| Crystal | Symmetry | expt. | Method | Remark | Calculated band gap [eV] |
|---|---|---|---|---|---|
| MgGeP2 | I-42d | MgGeP2 (sphalerite, F-43m): band gap 2.0 eV | evGW0 | - | 2.40 |
| WSeS | Pnnm, No. 58 | WSeS (P3m1): optical gap 1.84 eV (film, 1 layer, photoluminescence band centre) | HSE06 | - | 1.43 |
| Dy7InI8Cl16 | P2, No. 3 | - | HSE06 | 4f levels left out | 3.53 |
| ScTa5C6 | C2/m | - | r²SCAN | - | 0.00 |
| AgPbCu15Zn7Sn8S32 | P1, No. 1 | - | r2SCANh | - | 1.07 |
| Zr6Au3C4 | R-3m, No. 166 | - | PBEsol | - | 0.00 |
| Ti4RuSe8 | P-3m1 | - | HSE06 | - | 0.00 |
| Y7Bi3O10Cl10 | Pm, No. 6 | - | DD-RSH-CAM with spin-orbit coupling | - | 5.31 |
| TaSiSb | P4/nmm | - | r²SCAN | - | 0.00 |
| 2H-SiC | P63mc | band gap 3.2 eV (2H) | DD-r2SCANH | - | 3.53 |
| ScGa3O6 | P21/m, No. 11 | - | HSE06 | - | 4.66 |
| Sr4Bi2O | I4/mmm, No. 139 | - | HSE06 | - | 1.44 |